Simulation summary

zinc-blende GaP in F-43m, -1% biaxial strain in the (110) plane by PW91 → hole mass (harmonic mean over directions) 0.197 m_e, energy relative to the unstrained cell 2.401 meV/atom, mean in-plane stress, positive in tension -1.766 GPa; vs measured: unstrained GaP (F-43m): hole mass = 0.5 m_e (mean value)
Cu3Au-type Nb₃Si by PBEsol (remark: doubtful: the cell is unstable against strain in DFT) → elastic constant C11 119.8 GPa, elastic constant C12 226.0 GPa, elastic constant C44 79.05 GPa
rhombohedral AlZnScO₄ in R3m, +1% (0001) biaxial strain by r²SCAN → calculated band gap 3.84 eV
pyrite cobalt disulphide by PBEsol → density of states within about 0.4 eV of the Fermi level 0.581 states/eV per atom, spin polarisation near the Fermi level 22.87 %, largest spin moment on one atom 0.702 μB; vs measured: ordered moment = 0.9 μB (pyrite, for Co, 2 K)
orthorhombic ordered ZnSe₀.₅Te₀.₅ in Pmn2₁ by SevenNet-0 (machine-learned potential) (remark: without LO-TO splitting) → top optical phonon 182 cm-1
orthorhombic WVSi₄ in Cmmm, +1% uniaxial deformation along [100] by PBEsol → volume 13.1 Å³/atom
hexagonal PbFCl in P6₃/mmc, -1% uniaxial deformation along [0001] by SCAN → calculated band gap 3.72 eV; vs measured: unstrained PbFCl (P4/nmm): band gap = 5.2 eV (single crystal, reflection spectroscopy)
Sc5InN6 in C2/m by PET-MAD-S 1.6 (machine-learned potential) → volume 11.5 Å³/atom